DFT results

## Al8 Ni1 Pt3 in Pm-3m, no. 221
EAM (force field) results
remark: without LO-TO splitting
highest Γ-point phonon frequency: 312 cm^-1

## Al2 Ga1 In1 Sb4 in Cm, no. 8
PET-OMAD-S (machine-learned potential) results
formation energy: -0.10 eV per atom

## Al1 B5 N6 in P3m1, no. 156
TPSS results
atomic volume: 6.7 Å³ per atom

## Bi2 Na1 O6 Y1 in R3, no. 146
DFT (PBEsol) results
calculated band-gap energy: 0.86 eV

## α-Ta$_2$C in P-3m1, no. 164
hybrid DFT (HSE06) results
atomic volume: 13.7 Å³ per atom
experiment: volume 13.77 Å³/atom (293 K, diffraction)

## Li4 N4 Sn1 Ti1 in C2/m, no. 12
PBEsol+U results
reciprocal of the direction-averaged inverse hole effective mass: 0.607 mₑ
G$_{VRH}$: 102.8 GPa
VRH Young's modulus: 242.7 GPa
highest zone-center phonon frequency of the computed cell: 632.0 cm^-1
Poisson's ratio ν$_H$ in the Hill approximation: 0.180
longitudinal wave speed c$_L$ in a polycrystal: 7.724 km s⁻¹

## Al1 As3 Ga3 P1 in Pmm2, no. 25, +1.5% biaxial strain in the (001) plane
r²SCAN+D4 results
atomic volume: 22.2 Å³ per atom

## TlBiS2 in R-3m, at 2 GPa
DFT (r2SCAN) results
volume strain ε$_V$: -3.923 %

## Cd3 Mg2 Se6 Zn1 in C222, no. 21
DFT (PBEsol) results
remark: without LO-TO splitting
highest Γ-point phonon frequency: 293 cm^-1

## Co3 Si1 in Pm-3m, no. 221
DFT (LDA) results
formation energy: -0.38 eV per atom

## Ba1 Hf2 O6 Sr1 in R3, no. 146, at 2.5 GPa
hybrid DFT (HSE06) results
calculated band-gap energy: 6.10 eV

## Zn2Hg2Se3Te in P3m1
Stillinger-Weber (force field) results
G$_{VRH}$: 21.68 GPa
VRH Young's modulus: 57.84 GPa
elastic tensor component C$_{11}$: 93.77 GPa
elastic tensor component C$_{12}$: 46.19 GPa
elastic tensor component C$_{13}$: 38.93 GPa
elastic tensor component C$_{33}$: 87.90 GPa

## Lu2 N1 in R-3m, no. 166
rVV10 results
density of states N(E) averaged over approximately E$_F$ ± 0.2 eV: 0.769 states/eV per atom
G$_{VRH}$: 45.52 GPa
VRH Young's modulus: 117.7 GPa
elastic tensor component C$_{11}$: 196.2 GPa
elastic tensor component C$_{12}$: 58.85 GPa
elastic tensor component C$_{13}$: 39.87 GPa

## Ag1 Al1 S4 Zn2 in I-42m, no. 121
DFT (LDA) results
atomic volume: 19.4 Å³ per atom

## Zn2AsN3 in Cmc21
r²SCAN+D4 results
reciprocal of the direction-averaged inverse hole effective mass: 0.927 mₑ
highest zone-center phonon frequency of the computed cell: 822.0 cm^-1

## ordered NiGa$_{0.5}$Al$_{0.5}$ in P6$_3$/mmc, no. 194
hybrid DFT (HSE06) results
calculated band-gap energy: 0.00 eV